Simulation summary

formula, symmetry, case, functional, result, observed
HfGeO4, P21/c, -, DFT-LDA, calculated band-gap energy 2.55 eV, -
Ti2Au2AlGa, "P-4m2, #115", -, DFT (PBEsol), wavenumber of the lowest-lying optical phonon at the Brillouin zone centre (negative if imaginary) 97.18 cm-1, -
CuPS3, "P42/mnm, #136", -, GAM, average volume per atom 22.6 A^3/atom, -
cadmium dibromide, -, "two-dimensional structure, +1% uniaxial strain in its plane, at right angles to a shortest lattice vector", DFT-LDA, E_strain 0.399 meV atom⁻¹; uniaxial membrane stress (negative in compression) 0.282 N/m, -
C2N2S2Se, Pnma, at 1 GPa, r2SCAN+D3(BJ), calculated minimum direct band gap 2.495 eV, -
Co6HfTaTiSi6, "Fmm2, #42", at 5 GPa, HSE06 hybrid DFT, N(E) within ~0.4 eV of E_F 0.304 states/eV per atom, -
PbHg4Se2Te3, "I-4m2, #119", -, MS0, average volume per atom 34.4 A^3/atom, -
UAsSe, P4/nmm, -, DFT (PBEsol), average volume per atom 20.9 A^3/atom, volume 22.11 Å³/atom (diffraction)
Ba3ZrTi2O9, "Pmm2, #25", +1% biaxial strain in the (010) plane, DFT (PBEsol), average volume per atom 13.6 A^3/atom, -
BaSiP2O8, "C2/m, #12", -, DFT (PBEsol), effective mass of electrons 0.50 mₑ, -
C10H6N4O4, "Fmmm, #69", -, rVV10, wavenumber of the lowest-lying optical phonon at the Brillouin zone centre (negative if imaginary) 81.89 cm-1, -
trifluoroarsine, "P63/mmc, #194", -, DFT (PBEsol), absorption edge at α = 10 μm⁻¹ 3.821 eV; optical reflectance for 589 nm light 17.80 %; 589 nm refractive index 2.459; extinction coefficient k at 589 nm 0.000; 193 nm refractive index 2.490; extinction coefficient k at 193 nm 2.605, -